First-principles data

compound  symmetry  case  method  remark  volume [Å³/atom]  experiment
cubic MgTiIrGa  F-43m  -  SCAN  -  15  -
orthorhombic titanium orthosilicate (TiSiO4)  Cmmm  -  DFT-PBEsol  -  9  -
orthorhombic MnFe5Pt2  Pmmm  -  vdW-DF2  doubtful: it relaxed to a cell whose proportions differ from the given one's by over 8%  14  -
rhombohedral In6WO12  R-3  +1.5% biaxial strain in the (11-20) plane  DFT-PBEsol  -  13  unstrained In6WO12 (R-3): volume = 12.19 Å³/atom (diffraction)